compound & space group & system & experimental value & functional & result \\
\hline
AgCuAl2S4 & I-4 & - & - & r2SCAN & m$_{e}$* 0.24 m₀ \\
Si2CGe & P-4m2 & -0.5% uniaxial strain along [100] & - & HSE06 & calculated E$_{g}$^dir 0.328 eV; E$_{strained}$ − E$_{unstrained}$ 0.279 meV per atom; applied uniaxial stress (σ > 0 for tension) -1.181 GPa \\
cubic gallium nitride & - & - & GaN (P63mc): volume = 11.52 Å³/atom (diffraction) & PET-MAD-S 1.6+D3(BJ) (machine-learned potential) & mean atomic volume 11.3 Å^3/atom \\
Li4ZrS4 & I-42m & - & - & WC & mean atomic volume 21.6 Å^3/atom \\